Calculated properties

According to r²SCAN, a Ni₆FeSi(001) slab [P4/mmm, #123] has a surface energy of 2.44 J/m².

At the HSEsol level, InAs₃O₉ [P2₁/c, #14] shows a calculated band gap of 4.84 eV.

At the r²SCAN level, CaTi3VSiN3 [Cmcm] shows a volume of 13.3 Å³ per atom.

According to r²SCAN+rVV10, barium thorium oxide [Pnma, #62] has a net magnetic moment of 0.00 μB per atom.

As measured, CoAl2O4 (Fd-3m) has a formation enthalpy of -1948.9 kJ/mol (298 K). According to r²SCANh, CoAl2O4 [Fd-3m] has a formation energy of -2.84 eV per atom.

According to r²SCAN, a Pt₄CsSi₄(130) slab [I4/m, #87] has a surface energy of 0.85 J/m².

According to HSE, ZnBeGeSiAs₄ [I4̄, #82] has a calculated band gap of 1.40 eV.

According to r²SCAN, a Cu₂Pt₃Li₂(010) slab [Ibam, #72] has a work function of 4.40 eV.

According to RPA, on RPBE's structures, a hexagonal PbPt(112̄0) slab has an adsorption energy of H in the RPA of -0.39 eV, an adsorption energy of CO in the RPA of -0.82 eV and an adsorption energy of H less that of CO in the RPA of 0.43 eV.

At the DD-RSH-CAM with spin-orbit coupling level, Cd₃Cs₂S₄ [Ccce, #68] shows a calculated band gap of 3.89 eV.

According to r²SCAN, CuTiSi [I4/mmm, #139] has a formation energy of -0.56 eV per atom.

At the r²SCAN level, UB₆O₁₂ [R3̄, #148] shows a density of 2.86 g/cm³, an energy above competing phases of 98 meV/atom and a cohesive energy of 6.64 eV/atom.

Experiment gives GdAlO3 (Pnma) an optical gap of 7.08 eV (host exciton energy). At the HSE level, gadolinium orthoaluminate [Ia3̄, #206] shows a calculated least direct gap of 5.57 eV.

At the r²SCAN level, Ti₁₀Ge₅N₁₈ [Cm, #8] shows a net magnetic moment of 0.00 μB per atom.

At the r²SCAN level, BiIrMo3O12 [R-3] shows a volume of 19.9 Å³ per atom.

At the r²SCAN+rVV10 level, Tl2WO4 [P-1] shows a volume of 18.6 Å³ per atom.

At the r²SCANh level, AlAg₂BSe₄ [I4̄, #82] shows a volume of 21.8 Å³ per atom.

Experimentally, Ba2In2O5 (Ima2) has an optical gap of 2.94 eV (at an unstated temperature, by diffuse reflectance spectroscopy, on a polycrystal). At the HSE level, Ba2In2O5 [Ima2] shows a calculated band gap of 2.29 eV.

According to r²SCAN, GaRh₄NbMg₄ [Amm2, #38] has a volume of 15.7 Å³ per atom.

According to r²SCANh, Ta₁₆PtZn₇O₄₈ [C2/m, #12] has a formation energy of -2.75 eV per atom.

According to r²SCANh, ReW₇InSr₂₃N₃₂ [Cm, #8] has a calculated band gap with spin-orbit coupling of 2.43 eV, a density of 5.46 g/cm³ and an energy above competing phases of 56 meV/atom.

According to HSE, Mg₃LuCaLiN₄ [Pc, #7] has a calculated band gap of 3.47 eV.

According to DD-r²SCANH, O3-ScNaO₂ [R3̄m, #166] has an excess of the least direct gap over the band gap by DD-r2SCANH of 0.73 eV.

At the r²SCAN level, Sn₂Ti₅B₈ [P3̄m1, #164] shows a density of 5.66 g/cm³, an energy above competing phases of 60 meV/atom, a cohesive energy of 6.18 eV/atom and a states at Fermi level of 0.20 per eV per atom.